DFT results

At the GGA-PBEsol level, Mg2CuSn (P4/mmm, No. 123) shows a V/N of 19.1 A^3/atom. According to optB88-vdW, Ga2Se2S (Cm) has a conduction-band effective mass of 0.23 m_e. According to optB88-vdW, Ca2GeSe4 (Ama2, No. 40) has a conduction-band effective mass of 0.43 m_e. According to GGA-PBEsol, Eu2FeH6 (Fm-3m, No. 225) (ε_biax = +1% in the (001) plane) has a theoretical density of 6.630 g cm⁻³, a mean distance to the closest neighbouring atom of 1.819 Å, a shortest Fe–neighbor distance in the first coordination shell of 1.615 Å, a maximum distance from Fe to its first-shell neighbors of 1.616 Å and a lattice strain perpendicular to the (001) planes of -0.559 %. According to PET-MAD-S 1.6 (machine-learned potential), TlInPbBr2I2 (Cm, No. 8) has an enthalpy of formation of -0.94 eV per atom. According to r²SCAN, Cd3Zn3SeTe5 (P3m1, No. 156) (remark: without LO-TO splitting) has an ω_max(Γ) of 218 cm⁻¹. At the r²SCAN level, Ba2Bi (I4/mmm, No. 139) shows a V/N of 45.5 A^3/atom. According to LDA (VWN), IrNi7 (Fm-3m, No. 225) has a N(E) within ~0.2 eV of EF of 1.881 states/eV per atom, a near-EF spin polarization of -45.71 % and a maximum atom-resolved spin moment of 0.775 Bohr magnetons. At the GGA-PBEsol level, Rb2Li2PtO4 (C2/m, No. 12) shows a lowest zone-centre optic mode frequency (negative when imaginary) of 61.48 cm⁻¹. At the PBEsol+D3(BJ) level, Ga2BAlN3Sb (Pm, No. 6) (using the Ga2BAlN3As cell parameters) shows a N(E) within ~0.2 eV of EF of 0.062 states/eV per atom. According to SevenNet-0 (machine-learned potential), Ga4GeAs2Se (I-42m, No. 121) (using the Ga4GeSb2Se cell parameters) (remark: without LO-TO splitting) has an ω_max(Γ) of 193 cm⁻¹. At the LAK level, Sr2SeTe (R-3m) (remark: doubtful: it includes the strain energy of another functional's geometry) shows an enthalpy of formation of -2.08 eV per atom. At the MS-B86bl level, MnFe2In (Fm-3m, No. 225) (remark: not the ground state) shows a V/N of 14.0 A^3/atom. At the r²SCAN level, MgB2GeO6 (R-3, No. 148) (ε_biax = +1.5% in the (11-20) plane) shows a lattice strain perpendicular to the (11-20) planes of -0.637 %. At the r²SCAN level, AlN (P42/mnm, No. 136) (at p = 3 GPa) shows a length of lattice vector a of 5.252 Å, a c lattice constant of 3.088 Å, a theoretical density of 3.196 g cm⁻³, a mean distance to the closest neighbouring atom of 1.853 Å, a shortest Al–neighbor distance in the first coordination shell of 1.853 Å and a maximum distance from Al to its first-shell neighbors of 1.902 Å. When AlN (wurtzite, P63mc) at ambient pressure is measured, the density is 3.25 g/cm³ (300 K). According to SevenNet-0 (machine-learned potential), LaYPd2O5 (Pm) has an enthalpy of formation of -2.19 eV per atom. According to optB86b-vdW+U, Rb2MnI4 (I4/mmm, No. 139) (ε_biax = -2.25% in the (001) plane) has a maximum atom-resolved spin moment of 4.573 Bohr magnetons. At the optPBE-vdW level, SnTe (R-3m) (-0.75% biaxial strain in the (0001) plane) (remark: without LO-TO splitting) shows an ω_max(Γ) of 163 cm⁻¹. At the SevenNet-0+D3(BJ) (machine-learned potential) level, double perovskite Cs2InBiCl6 shows a V/N of 36.2 A^3/atom. At the GGA-PBEsol level, WRuCoIr (Pmmm, No. 47) (remark: without LO-TO splitting) shows an ω_max(Γ) of 219 cm⁻¹. At the HLE17 level, Mn2CoAl (F-43m, No. 216) (under uniaxial strain of -0.5% in the [001] direction) shows a maximum atom-resolved spin moment of 3.764 Bohr magnetons. According to HISS, In3Al2GaP6 (C2/m, No. 12) has a V/N of 18.1 A^3/atom. According to GGA-PBEsol, NaO3 (P21) (+0.5% uniaxial strain along [001]) has a V/N of 13.4 A^3/atom. Experimentally, unstrained NaO3 (Imm2) has a volume of 13.33 Å³/atom (diffraction). According to GGA-PBEsol, Li3Te (Pm-3m, No. 221) has a N(E) within ~0.2 eV of EF of 0.162 states/eV per atom, a direction-averaged Drude plasma frequency of 3.800 eV and an orientationally averaged ρλ figure of merit of 26.70 10⁻¹⁶ Ω m².